Calculated properties

rhombohedral GaS in R3m, at the lattice parameters of GaSe by PBE+D3(BJ) => ⟨d_NN⟩ 2.410 angstrom, mean S-site bond distance (CN = 3) 2.410 angstrom
HfZrS2Se2, two-dimensional crystal, under an in-plane biaxial strain of +1% by HSE03 => ionization potential (IP) 6.3 eV
monoclinic InHgAsS3 in Cc, +0.75% (001) biaxial strain by r2SCAN meta-GGA => calculated min. direct gap 1.132 eV
InGaZnO4 in R3m, +1.5% biaxial strain in the (0001) plane, other dimensions held by r2SCAN meta-GGA => ΔE vs. the undeformed cell 6.703 meV atom⁻¹, average in-plane normal stress (+ tensile, − compressive) 5.823 GPa
SiO2 in I4/mmm by DFT (PBE) => volume 18 A^3/atom [experiment: SiO2 (P3121): volume 12.56 Å³/atom (diffraction)]
tetragonal Cu2ZnGeTe4 in I-42m, -0.5% (001) biaxial strain by r2SCAN meta-GGA => volume 27 A^3/atom
NaLaZr2O6 in P4/mmm, at 9 GPa by PET-OMAD-S+D3(BJ) (machine-learned potential) => volume 13 A^3/atom
rhombohedral Sm2YCdZn4 in R-3m by DFT (PBE) => N(E) within ~0.2 eV of E_F 1.855 states/eV per atom, spin polarization near E_F 69.74 %, highest spin moment of any atom 5.578 μB